Crystal, Symmetry, System, measured, Functional, Remark, Result
Ba1 Mg2 P2, P-3m1, -, -, PBE, -, Hill shear modulus 37.83 GPa; VRH Young's modulus 91.10 GPa; elastic constant C11 97.71 GPa; elastic constant C12 27.65 GPa; elastic constant C13 27.17 GPa
Pb2ZrHfO6, P4mm, on the lattice of Pb2ZrTiO6, -, LDA, -, calculated direct band gap 2.683 eV
BaSrZr2O6, Pmm2, +0.75% biaxial strain in the (001) plane, -, HSEsol, -, calculated band-gap energy 4.62 eV
TaTiAl10, P312, -, -, PET-OMat-S (machine-learned potential), -, elastic constant C44 78.86 GPa
S1 Se1 Sn1, -, 2D sheet, -, HSEsol, -, calculated direct band gap 1.279 eV
Al3GaO6, R-3, -, -, PET-MAD-S 1.6 (machine-learned potential), -, mean atomic volume 8.8 Å³/atom
Al2 Ga1 In1 Se6, Cm, -, -, MACE-MPA-0 (machine-learned potential), -, lowest zone-center optical phonon frequency (negative if imaginary) 37.24 cm⁻¹
YScInN3, C2/m, at 16 GPa, -, GLLB-SC, -, calculated direct band gap 3.114 eV
alpha-titanium monoxide, C2/m, "(001) in-plane biaxial strain of +2%, no out-of-plane cell relaxation", -, LDA, doubtful, density of states within about 0.2 eV of the Fermi energy 0.421 states/eV per atom
Au4N3Cl3, C2, -, -, PBE, -, mean first-shell distance ⟨R⟩ for the Cl site 2.601 Å
Ge4 Se1 Sn1 Te4, Cm, "(100) biaxial strain, ε = -3%", -, rVV10, -, "directional harmonic mean hole mass ⟨1/m_h*⟩⁻¹ 0.236 m_0; E_strain 6.499 meV atom⁻¹; average in-plane normal stress (+ tensile, − compressive) -0.626 GPa"
HfSi2O6, C222, -, -, PBE, -, electron band mass 0.57 m_0
Ge1 Li2 Mo1 O6, R-3, -, -, PBEsol, -, B_0 162 GPa
Ba3 Hf2 O9 Sn1, P4/mmm, -, -, MACE-MPA-0+D3(BJ) (machine-learned potential), -, lowest zone-center optical phonon frequency (negative if imaginary) 68.72 cm⁻¹
Ge1 Hf1 O6 Si1, P2, -, -, r2SCAN, -, electron band mass 0.61 m_0
Ni1 Si4 Ti3, Pm, "(001) in-plane biaxial strain of +2.25%, no out-of-plane cell relaxation", -, AM05, -, density of states within about 0.2 eV of the Fermi energy 0.511 states/eV per atom
As2 Fe2 H2 O10 Pb1, C2/m, "(100) biaxial strain, ε = -3%", -, PBE, -, "spin polarization near E_F -20.61 %; largest atomic spin magnetic moment 3.747 Bohr magnetons; average in-plane normal stress (+ tensile, − compressive) -5.094 GPa"
HfN (hafnium nitride), F-43m, "(001) biaxial strain, ε = +2.4%", unstrained HfN (Fm-3m): volume 11.53 Å³/atom (diffraction), LAK, -, mean atomic volume 15.3 Å³/atom
Co8 Nb1 Ti3, R3m, "(11-20) biaxial strain, ε = +1.5%", -, PBEsol, -, "E_strain 6.658 meV atom⁻¹; average in-plane normal stress (+ tensile, − compressive) 6.470 GPa"
Hf1 N2 Zr1, Amm2, -, -, PBEsol, -, a-axis length 5.415 Å; b 3.143 Å; lattice parameter c 5.444 Å; density 10.67 g cm⁻³; mean distance to the closest neighbouring atom 2.258 Å
In3 Ni2 Pd1, Cmmm, 12 GPa, -, LDA, -, density of states within about 0.2 eV of the Fermi energy 0.454 states/eV per atom
Mo1 S6 Ta1 V2, R3, -, -, PBE, doubtful, formation energy -0.84 eV atom⁻¹
Hf2 N5 V3, R-3m, "(0001) biaxial strain, ε = +1.6%", -, LDA, -, density of states within about 0.2 eV of the Fermi energy 0.724 states/eV per atom
Al1 Sn1, P-6m2, -, -, PBE+D3(BJ), -, formation energy 0.20 eV atom⁻¹